Simulation summary

compound, space group, case, method, remark, result, experiment
Fe3 O4, Fd3̄m, at 5 GPa, LDA, -, mean density of states in a window of roughly ±0.4 eV centred on EF 0.917 states/eV per atom; DOS spin polarization near EF -77.47 %; largest single-site spin moment (m_max) 3.194 μ_B, "Fe3 O4 (Fd-3m) at ambient pressure: ordered moment = 3.7 μB (powder, for Fe, 298 K, B (octahedral) site, room temperature uncertain)"
CrAu2, Fmmm, -, MS-B86bl, -, magnetization M 0.00 μB/atom, -
Al2 As2 Ga1 In1 Sb2, Pm, -1.5% isotropic strain within the (010) plane, r2SCAN, -, lattice parameter along the a axis 6.876 Å; unit-cell parameter b 4.303 Å; cell parameter along the c axis 7.236 Å; mass per unit volume 4.901 g/cc; average nearest-neighbor distance 2.523 Å; shortest As–neighbor distance in the first coordination shell 2.419 Å, -
HgAlSeBr, Cm, -, PBEsol, -, hole effective mass (harmonic mean over directions) 1.031 m₀, -
Sr2TeBr2, R-3m, -, HSE06+D3, -, calculated minimum direct band gap 4.017 eV, -
Na2 Ni1 O2, R3̄m, -, vdW-DF-cx, -, mean density of states in a window of roughly ±0.2 eV centred on EF 0.490 states/eV per atom; DOS spin polarization near EF 76.90 %; largest single-site spin moment (m_max) 1.064 μ_B, -
Be1 Te2 Zn1, P4̄m2, -0.8% strain applied along the [110] axis, r2SCAN, -, lattice parameter along the a axis 4.141 Å; cell parameter along the c axis 5.941 Å; mass per unit volume 5.372 g/cc; average nearest-neighbor distance 2.515 Å; shortest Te–neighbor distance in the first coordination shell 2.480 Å; maximum first-shell Te–neighbour separation r_max 2.620 Å, -
LaRuZn, P-6m2, -, LDA, -, formation energy -0.10 eV per atom, -
C1 Si1 Ti2, R3m, -, HSE06, -, mean density of states in a window of roughly ±0.2 eV centred on EF 0.331 states/eV per atom; Fermi-surface average of vF 6.054 10⁵ m/s; shear modulus (VRH average) 133.0 GPa; Young's modulus E in the Hill approximation 319.5 GPa; c11 337.0 GPa; c12 83.76 GPa, -
Hg1 K2 Se4 Sn1, I4̄2m, "+3% biaxial strain parallel to (001), zero out-of-plane strain", r2SCAN, without LO-TO splitting, top zone-centre optical mode 235 cm⁻¹, -
LaNiGa, P4/nmm, -, optB88-vdW, -, formation energy -0.49 eV per atom, -
Li3 O4 V1, P4̄3m, -, LAK, -, V/N 10.7 A^3/atom, Li3 O4 V1 (Pmn21): volume = 10.65 Å³/atom (diffraction)
Hf1 Mo1 S6 Ta1, P3m1, -, rVV10, -, V/N 20.2 A^3/atom, -
Al4 As1 Sb3, I4̄2m, -, PBEsol, -, V/N 27.5 A^3/atom, -
Nb2 Ni3 Pt6 Sc1, C2/m, -, LDA, -, mean density of states in a window of roughly ±0.4 eV centred on EF 0.796 states/eV per atom, -
Al1 C1 Ga1 Y2, P4/mmm, -, PBEsol, -, B0 98 GPa, -
At2 Cd1, I4̄2d, -, PBEsol+SOC, doubtful: it includes the strain energy of another functional's geometry, formation energy -0.29 eV per atom, -
Ge1 Ir1 V6, Pm3̄, -, PBEsol, -, B0 226 GPa, -
Al7 Hf1, Fm3̄m, constrained to the HfGa₇ lattice, r2SCAN+SOC, -, calculated bandgap energy 0.00 eV, -
In1 N1 Y2, P6₃/mmc, -, PBEsol, -, V/N 20.6 A^3/atom, -
L10 CoPd, -, -, r2SCAN+rVV10, -, mean density of states in a window of roughly ±0.2 eV centred on EF 0.784 states/eV per atom; Fermi-surface average of vF 4.262 10⁵ m/s; DOS spin polarization near EF -64.81 %; largest single-site spin moment (m_max) 2.121 μ_B, "CoPd (phase not stated): ordered moment = 2 μB (for Co, neutron diffraction)"
Ba2LaRuO6, R-3, +0.75% biaxial strain in the (0001) plane, SevenNet-0 (machine-learned potential), not the ground state, V/N 16.2 A^3/atom, unstrained Ba2LaRuO6 (P-1): volume = 15.59 Å³/atom (diffraction)
Mo3 Ta4, P6/mmm, -, r2SCAN, -, mass per unit volume 13.77 g/cc; average nearest-neighbor distance 2.690 Å; lattice parameter along the a axis 5.140 Å; cell parameter along the c axis 5.332 Å; mean bond length between the Mo site and its 4 nearest neighbours 2.570 Å, -
Cd5 Hg1 Se4 Te2, P3m1, +1.5% strain applied along the [112̄0] axis, PBEsol, -, strain energy 0.689 meV per atom; uniaxial stress σ (positive in tension) 0.531 GPa, -
Ge1 Pt2 Si1 Ti2, R3m, -2.25% strain applied along the [0001] axis, HSE06, -, calculated minimum direct band gap 2.011 eV, -
Co1 Ge2 La1 Mn1, I4̄m2, -, r2SCAN+rVV10, -, mean density of states in a window of roughly ±0.4 eV centred on EF 0.629 states/eV per atom; DOS spin polarization near EF -25.96 %; largest single-site spin moment (m_max) 3.688 μ_B, -
Au1 Sn1 Zn1 Zr1, Pmmm, -, HSEsol+SOC, -, mean density of states in a window of roughly ±0.2 eV centred on EF 0.264 states/eV per atom; Fermi-surface average of vF 7.819 10⁵ m/s, -
Cu2 S2 Se1 Si1, Imm2, -, PET-MAD-S 1.6 (machine-learned potential), -, shear modulus (VRH average) 32.28 GPa; Young's modulus E in the Hill approximation 84.81 GPa; Poisson's ratio (Hill) 0.314; polycrystalline longitudinal elastic wave velocity vl 5.168 km s⁻¹; transverse acoustic velocity vT in polycrystalline form 2.692 km s⁻¹; Debye temperature from elastic constants 338.9 K, -
Ruddlesden-Popper Ba2SnO4, I4/mmm, +1.6% biaxial strain in the (001) plane, r2SCAN, -, calculated bandgap energy 3.31 eV, -
Al1 Ba1 Ga2 Zn1, I4̄m2, -2% strain applied along the [001] axis, HSE03+SOC, -, mean density of states in a window of roughly ±0.2 eV centred on EF 0.301 states/eV per atom; strain energy 2.252 meV per atom; uniaxial stress σ (positive in tension) -1.512 GPa, -
YSc2Rh3, P4/mmm, -, PBEsol, without LO-TO splitting, top zone-centre optical mode 302 cm⁻¹, -
Na2CdBr4, Cmmm, -, PBEsol+D3(BJ), -, B0 19 GPa, -